Calculated properties

At the SevenNet-0 (machine-learned potential) level, Hf5Al2C3 (hafnium aluminum carbide) (R-3m) shows an arithmetic mean of the Voigt and Reuss shear moduli of 61.71 GPa, a Young's modulus (Voigt–Reuss–Hill average) of 162.4 GPa, a c11 of 225.6 GPa, a c12 of 92.80 GPa, a c13 of 113.5 GPa and a c33 of 236.6 GPa.

At the GGA-PBEsol level, AuSbS2 (R3m) shows a ΔE_f of -0.01 eV atom⁻¹.

According to GGA-PBEsol, Ge1 Pd3 Si3 Zr1 (Pm) has a ΔE_f of -0.53 eV atom⁻¹.

According to GGA-PBEsol, the Nb-Zn compound NbZn2 (Fd-3m) has a crystal density of 8.563 g/cm^3, a mean nearest-neighbour distance of 2.627 angstrom, a lattice parameter along the a axis of 7.027 angstrom and an average Nb-site bond length (16 nearest neighbors) of 2.946 angstrom.

At the GGA-PBE level, Ag2Co2AlGaO6 (Pmm2) (-1.2% biaxial strain in the (001) plane) (remark: not the ground state) shows a density of states within about 0.4 eV of the Fermi energy of 0.345 states/eV per atom, a spin polarisation near the Fermi level of -89.13 %, a maximum spin magnetic moment on a single atom of 2.378 Bohr magnetons, a strain energy E_s of 2.202 meV atom⁻¹ and an average of the two in-plane principal stresses (tension taken as positive) of -2.498 GPa.

According to GGA-PBEsol, CuPt-ordered In2PAs (R3m) (+1.5% biaxial strain in the (10-10) plane) has a strain energy E_s of 3.973 meV atom⁻¹ and an average of the two in-plane principal stresses (tension taken as positive) of 1.603 GPa.

According to PET-OMAD-S (machine-learned potential), the Ir-Pd-Au compound IrPd2Au3 (C2/m) (remark: without LO-TO splitting) has a highest Γ-point phonon frequency of 194 cm^-1.

At the RPBE level, the Fe-Co-Pd-Ni compound FeCoPdNi (Pmmm) shows a theoretical energy band gap of 0.00 eV.

At the PET-OMAD-S (machine-learned potential) level, Hg1 S1 Se1 Zn1 (R3m) (-3.6% uniaxial strain along [0001]) shows a mean atomic volume of 23.4 Å³ per atom.

At the PET-MAD-S 1.6 (machine-learned potential) level, Ge4 Si7 Sn1 (Cm) (+2.25% uniaxial strain along [010]) shows a mean atomic volume of 22.3 Å³ per atom.

At the mBJ level, ferroelectric LiNbO3 (R3c) (remark: doubtful) shows a CBM effective mass of 1.13 m0.

At the GGA-PBEsol level, CuInO2 (P4mm) (at 9 GPa) shows a mean atomic volume of 11.0 Å³ per atom. Experiment gives CuInO2 (R-3m) at ambient pressure a volume of 13.60 Å³/atom (diffraction).

At the GGA-PBE level, C2 N3 Nb4 Zr1 (R-3m) shows a density of states within about 0.2 eV of the Fermi energy of 0.423 states/eV per atom.

At the PET-OMat-S (machine-learned potential) level, HfWN2 (hafnium tungsten nitride) (P-6m2) shows an arithmetic mean of the Voigt and Reuss shear moduli of 108.1 GPa, a Young's modulus (Voigt–Reuss–Hill average) of 289.6 GPa, a c11 of 395.4 GPa, a c12 of 199.5 GPa, a c13 of 274.6 GPa and a c33 of 463.0 GPa.

According to GGA-PBEsol, wurtzite boron nitride (remark: without LO-TO splitting) has a highest Γ-point phonon frequency of 1117 cm^-1. When BN (hexagonal, P63/mmc) is measured, the highest zone-centre phonon is 1370 cm⁻¹ (Lorentz oscillator parameters from literature infrared data).

At the rSCAN level, HfZrN2 (P4/mmm) (at 6 GPa) shows a density of states within about 0.2 eV of the Fermi energy of 0.296 states/eV per atom and an average Fermi velocity of 10.46 10⁵ m/s.

According to SevenNet-0 (machine-learned potential), Al1 In1 P1 Sb1 (R3m) (+4.5% biaxial strain in the (0001) plane) has a strain energy E_s of 22.82 meV atom⁻¹ and an average of the two in-plane principal stresses (tension taken as positive) of 2.838 GPa.

At the GGA-PBE level, Mn3Zn9B5 (manganese zinc boride) (P-62m) shows a magnetic moment of 0.35 μB per atom.

At the SCAN level, ScLuIn2O6 (scandium lutetium indium oxide) (I-42m) shows a theoretical min. direct gap of 2.165 eV.

At the WC level, NiRu (P4/mmm) shows a density of states within about 0.2 eV of the Fermi energy of 1.364 states/eV per atom and an average Fermi velocity of 3.806 10⁵ m/s.

According to PBE+D3, ordered Cu3Al0.5Ga0.5 (Pmm2) (at 10 GPa) has a density of states within about 0.2 eV of the Fermi energy of 0.296 states/eV per atom.

At the r2SCAN+rVV10 level, Ti2PtPdSi4 (titanium platinum palladium silicide) (Pm) (remark: doubtful: it includes the strain energy of another functional's geometry) shows a ΔE_f of -0.51 eV atom⁻¹.

According to GGA-PBEsol, platinum diphosphide (PtP2) (Pa-3) (on the lattice of PtAs2) has a mean nearest-neighbour distance of 2.349 angstrom and an average P-site bond length (4 nearest neighbors) of 2.452 angstrom.

At the r²SCAN level, Li2MnN2 (lithium manganese nitride) (P-3m1) (-0.75% uniaxial strain along [1-100]) shows a magnetic moment of 0.60 μB per atom.